compound, symmetry, case, method, remark, result, experimental value
SrO, P63/mmc, -, DFT-r2SCAN, -, calculated band-gap energy 3.67 eV, "SrO (phase not stated): band gap = 5.7 eV (indirect, approximate)"
monoclinic Li₂SnSe₃, "Cc, no. 9", -, DFT-PBE, -, volume per atom 26.4 Å3/atom, "volume = 25.08 Å³/atom (173 K, diffraction)"
Cs2Li2SiO4, P-1, -, DFT-r2SCAN, -, calculated density 4.30 g cm⁻³; ΔE vs. competing phases -24 meV/atom; energy of cohesion 4.66 eV atom⁻¹, -
cubic ScVAl₄, "F4̄3m, no. 216", non-spin-polarized, DFT-r2SCAN, -, compression modulus 113 GPa, -
triclinic Fe₃VO₆, "P1, no. 1", -, r²SCAN+U, -, calculated band-gap energy 0.89 eV, -
orthorhombic KAgNiF₅, "Pmmm, no. 47", -, r²SCAN+U, -, volume per atom 15.0 Å3/atom, -
monoclinic Np₂Se₄S, "P2₁/m, no. 11", -, DFT-r2SCAN, the magnetic order is undecided, magnetic moment 1.01 Bohr magnetons per atom, -
monoclinic molybdenum tetraphosphide (MoP₄), "C2/c, no. 15", -, DFT-r2SCAN, -, −ΔE_rxn for O₂ uptake 5.97 eV per molecule; O₂ uptake by weight in the first reaction step 65.5 %, -
tetragonal TaWN, "P4/nmm, no. 129", -, DFT-r2SCAN, -, shear elastic modulus 191 GPa; E 484 GPa, -
trigonal LiNdSe₂, "P3̄m1, no. 164", -, r²SCAN+rVV10, -, calculated density 5.14 g cm⁻³; ΔE vs. competing phases 62 meV/atom, -
hexagonal CoNb₃S₆, "P6₃22, no. 182", -, DFT-r2SCAN, -, calculated density 5.03 g cm⁻³; ΔE vs. competing phases -22 meV/atom; energy of cohesion 5.38 eV atom⁻¹; electronic DOS g(EF) 0.34 per eV per atom, density = 5.14 g/cm³ (X-ray)
hexagonal KTaTe₃, "P6₃/mmc, no. 194", -, DFT-r2SCAN, -, calculated density 5.78 g cm⁻³; energy of cohesion 3.79 eV atom⁻¹; electronic DOS g(EF) 0.37 per eV per atom, -